Simulation summary

| crystal | functional | computed VBM–CBM gap [eV] | measured |
|---|---|---|---|
| ilmenite-type zinc metastannate | HSE | 3.3 | band gap = 3.7 eV (powder, optical absorption) |